Within GGA-PBEsol, AuSi2 (Pbca) (+1.5% shear strain between [100] and [001]) is found to have an energy relative to the unstrained cell of 0.613 meV/atom and a shear stress of 0.763 GPa.
Ti2NbSiGe5 (C2) was studied in HSE03, where its volume equals 15.5 Å³/atom.
In experiments on PbO (P4/nmm), the volume is 19.88 Å³/atom (300 K, diffraction). Within r2SCAN-L, PbO (Amm2) is found to have a volume of 25.4 Å³/atom.
Cs5CoSeO2 (P4/mmm) was studied in MACE-MPA-0 (machine-learned potential), where its elastic constant C44 equals 5.89 GPa, its Poisson's ratio (Hill average) equals 0.298, its longitudinal speed of sound in a polycrystal equals 2.669 km/s, its transverse speed of sound in a polycrystal equals 1.431 km/s and its elastic Debye temperature equals 141.6 K.
Within r2SCAN+rVV10, Rh4AuPb3 (P4/mmm) is found to have a density of states within about 0.2 eV of the Fermi level of 0.390 states/eV per atom.
Sr3MoS6 (C2/m) was studied in LDA (remark: doubtful: it relaxed to a cell whose proportions differ from the given one's by over 8%), where its volume equals 23.3 Å³/atom.
When unstrained YCuO2 (phase not stated) is measured, the optical gap is 3.5 eV. 2H-YCuO2 (P63/mmc) (-4.5% biaxial strain in the (0001) plane, other dimensions held) was studied in evGW0@r2SCAN, where its calculated band gap equals 4.03 eV.
Within r²SCAN, BaPdZn3 (Pm-3m) is found to have a volume of 23.4 Å³/atom.
Within PET-OMat-S (machine-learned potential), LiAgScAlS4 (I-4) is found to have a shear modulus (Hill average) of 13.72 GPa, a Young's modulus (Hill average) of 37.53 GPa, an elastic constant C11 of 60.23 GPa, an elastic constant C12 of 42.97 GPa, an elastic constant C13 of 40.73 GPa and an elastic constant C33 of 57.56 GPa.
Within PET-OMat-S (machine-learned potential), Bi2O2S (Pnnm) is found to have a volume of 18.4 Å³/atom.
Within r²SCAN, Ga2Al4P3Sb3 (P-4m2) (-3.6% biaxial strain in the (001) plane, other dimensions held) is found to have a hole mass (harmonic mean over directions) of 0.229 m_e, an energy relative to the unstrained cell of 34.20 meV/atom and a mean in-plane stress, positive in tension of -6.655 GPa.
Within HSE, Sn3Ge5Te8 (Cm) (remark: doubtful: it includes the strain energy of another functional's geometry) is found to have a formation energy of -0.11 eV/atom.
Within r²SCAN, ordered Sn0.375Ge0.3125Si0.3125 (P3m1) is found to have a volume of 26.2 Å³/atom.
Within PET-OMat-S (machine-learned potential), In4BPSb4 (R3m) (remark: without LO-TO splitting) is found to have a highest zone-center phonon of 506 cm-1.
Within r²SCAN, Cu6Hf2TiAs6 (P-31m) is found to have a formation energy of -0.48 eV/atom.
Within r²SCAN, In5P4Sb (I-4m2) (+1.5% uniaxial strain along [001], other dimensions held) is found to have a mean distance to the nearest neighbour of 2.608 Å, a shortest distance from Sb to its first shell of neighbours of 2.783 Å and a longest distance from Sb to its first shell of neighbours of 2.783 Å.